Computed values

We ran r2SCAN meta-GGA on HfTc3B [Pm-3m] and found that its V/N is 14.5 A^3/atom.

We ran r2SCAN+rVV10 on BaSnS2 [Cc] and found that its V/N is 29.4 A^3/atom. Experiment gives BaSnS2 (P21/c) a volume of 28.57 Å³/atom (diffraction).

When Hg2SO4 [C2] is calculated with r2SCAN+rVV10, the V/N is 16.2 A^3/atom. As measured, Hg2SO4 (P2/c) has a volume of 16.59 Å³/atom (295 K, diffraction).

We ran r2SCAN+rVV10 on YbIn2Se4 [Cccm] and found that its V/N is 26.7 A^3/atom.

We ran r2SCAN meta-GGA on Ga2NbSbO8 [P2] and found that its V/N is 10.6 A^3/atom.

When Re4Tc [R-3m] is calculated with r2SCAN meta-GGA, the V/N is 14.6 A^3/atom.

We ran r2SCAN+rVV10 on KBe2Br3Cl2 [Cm] and found that its V/N is 24.9 A^3/atom.

When LuTcMn2B2 [Cmmm] is calculated with r2SCAN meta-GGA, the V/N is 12.8 A^3/atom.

We ran HSE06+D3 on LiI [P4/nmm] and found that its V/N is 28.1 A^3/atom. When LiI (Fm-3m) is measured, the volume is 27.00 Å³/atom (diffraction).

When BaP2O6 [P21/c] is calculated with r2SCAN+rVV10, the V/N is 13.8 A^3/atom. In the lab, it shows a volume of 13.94 Å³/atom (diffraction).

We ran r2SCAN meta-GGA on CuAl2SiP3Se [Pmn2_1] and found that its V/N is 19.8 A^3/atom.

When RbBrO3 [R3m] is calculated with r2SCAN meta-GGA, the V/N is 18.0 A^3/atom.